When Y2Pt2Sn (Immm, No. 71) is calculated with r²SCAN, the formation energy is -1.18 eV/atom. We ran DFT-LDA on Na2V2Br5Cl (Amm2, No. 38) (remark: not the ground state; doubtful: it includes the strain energy of another functional's geometry) and found that its formation energy is -1.28 eV/atom. We ran MACE-MPA-0 (machine-learned potential) on CaAgO2 (C2/m, No. 12) (remark: doubtful) and found that its formation energy is -1.68 eV/atom. When BaCaMo2O8 (I-4, No. 82) is calculated with r²SCAN, the formation energy is -2.72 eV/atom. When BaBiAsO6 (P312, No. 149) is calculated with r2SCAN+D3(BJ)-ATM, the formation energy is -1.71 eV/atom. We ran GGA-PBEsol on HfTaInAl (P4mm, No. 99) and found that its formation energy is -0.16 eV/atom. We ran DFT-LDA on PNO (P32, No. 145) and found that its formation energy is -1.42 eV/atom. Experimentally, PNO (alloy, I-42d) has a formation enthalpy of -371.7 kJ/mol (298 K, high-temperature solution calorimetry in sodium molybdate melt). When Ca4TiSiO8 (Cmmm, No. 65) is calculated with GGA-PBEsol, the formation energy is -3.15 eV/atom.